We ran DFT (r2SCAN) on trigonal K2NaTa3O9 (#164) (remark: doubtful: two programs disagree under PBEsol) and found that its lowest zone-center optical phonon frequency (negative if imaginary) is -36.94 cm-1.
When tetragonal YNi2B2C (#139) (ε_biax = +2.4% in the (100) plane) is calculated with DFT (r2SCAN), the DOS within ~0.2 eV of EF is 0.516 states/eV per atom, the Drude plasma energy ħω_p averaged over directions is 4.568 eV, the bulk resistivity × MFP, directional mean is 10.47 10⁻¹⁶ Ω m², the energy difference ΔE with respect to the unstrained lattice is 10.07 meV atom⁻¹ and the average in-plane stress (tensile positive) is 6.241 GPa. Experiment gives unstrained YNi2B2C (I4/mmm) a plasma energy of 4.25 eV (by reflectance and electron energy loss).